Simulation summary

HgBe3S2Te2 (space group P3m1, #156) was studied in DFT-PBEsol, where its volume equals 20.8 Å³ per atom.
A sheet of SnSe2 (both in-plane lattice constants changed by +3%) was studied in DFT-PBE (remark: doubtful), where its hole mass (harmonic mean over directions) equals 0.451 m_e.
Pd5Hg (space group P3m1) (-1% biaxial strain in the (11-20) plane) was studied in DFT-PBE, where its strain normal to the (11-20) plane equals 1.554 %.
Within DFT-PBEsol, HfGeSi4N8 (space group Pm, #6) is found to have a transverse speed of sound in a polycrystal of 2.862 km/s and an elastic Debye temperature of 425.0 K.
In experiments on SrTiO3 (I4/mcm), the volume is 11.84 Å³/atom (diffraction). tetragonal SrTiO3 (space group I4/mcm) was studied in PET-OMat-S (machine-learned potential), where its volume equals 12.2 Å³ per atom.
Pb2BiAsS6 (space group C2/m, #12) was studied in PET-OMat-S (machine-learned potential), where its lowest optical phonon at the zone centre (negative if imaginary) equals -68.52 cm⁻¹.
As measured, Al0.5Ga0.5N (alloy, P63mc) has an electronic permittivity of 4.4 (film, in the basal plane, infrared ellipsometry). CuAu-ordered AlGaN2 (space group P-4m2, #115) was studied in DFT-PBEsol, where its lowest optical phonon at the zone centre (negative if imaginary) equals 251.5 cm⁻¹, its mean electronic relative permittivity equals 5.189, its long-wavelength refractive index (mean over directions) equals 2.278 and its birefringence (extraordinary less ordinary index) equals -0.007.
Within DFT-PBEsol, Fe3Co (space group Cmmm, #65) (+1.6% strain along [100], no Poisson relaxation) is found to have a calculated band gap of 0.00 eV.
Within revPBE, ZrSi5C3Ge3 (space group Pm) (at 16 GPa) is found to have a density of states within about 0.4 eV of the Fermi level of 0.250 states/eV per atom.
Within DFT-PBEsol, NbWAl10 (space group R-3, #148) (uniaxial [0001] strain of -2%) is found to have a density of states within about 0.4 eV of the Fermi level of 0.205 states/eV per atom, an energy relative to the unstrained cell of 5.111 meV/atom and a uniaxial stress, positive in tension of -5.275 GPa.
Within DFT-r2SCAN, NaBiS2 (space group R-3m, #166) is found to have a volume of 23.9 Å³ per atom.
Hf3NbSe8 (space group Pm-3m, #221) (under 4.5 GPa) was studied in RPBE, where its density of states within about 0.4 eV of the Fermi level equals 0.576 states/eV per atom.